* tetragonal RuNiCuAl$_2$ (space group I4mm, No. 107): SevenNet-l3i5 (machine-learned potential) volume 12.6 Å³/atom
* NaAgAlF6 (space group C2): HSE06 volume 13.7 Å³/atom
* monoclinic Ba$_2$CaSnSeS$_3$ (space group Pm, No. 6): PBEsol volume 28.1 Å³/atom
* rhombohedral Sn$_2$Pb$_3$Se$_2$Te$_3$ (space group R3m, No. 160): r2SCAN+rVV10 volume 31.0 Å³/atom
* trigonal Ta$_2$WSiC$_4$ (space group P3m1, No. 156), +1.6% biaxial strain in the (0001) plane: PBEsol volume 12.9 Å³/atom
* HfSnTe4 (space group I-4): r2SCAN volume 40.1 Å³/atom
* monoclinic ordered In$_{0.5}$Ga$_{0.5}$P$_{0.25}$Sb$_{0.75}$ (space group Cm, No. 8): SevenNet-l3i5 (machine-learned potential) volume 30.4 Å³/atom
* tetragonal BaPb$_3$O$_4$ (space group I4mm, No. 107), +0.75% uniaxial strain along [100]: r2SCAN volume 21.3 Å³/atom
* In5PAs2Sb2 (space group C2/m): PBEsol volume 24.0 Å³/atom
* orthorhombic SnPtS$_2$Se$_2$ (space group Imm2, No. 44): PET-OMat-S (machine-learned potential) volume 24.7 Å³/atom
* PbSi6C (space group P-42m): MACE-MPA-0 (machine-learned potential) (remark: doubtful: it relaxed to a cell whose proportions differ from the given one's by over 8%) volume 19.1 Å³/atom
* orthorhombic ZrSi$_2$ (space group Cmcm, No. 63): r2SCAN volume 16.8 Å³/atom [experiment: volume = 16.71 Å³/atom (diffraction)]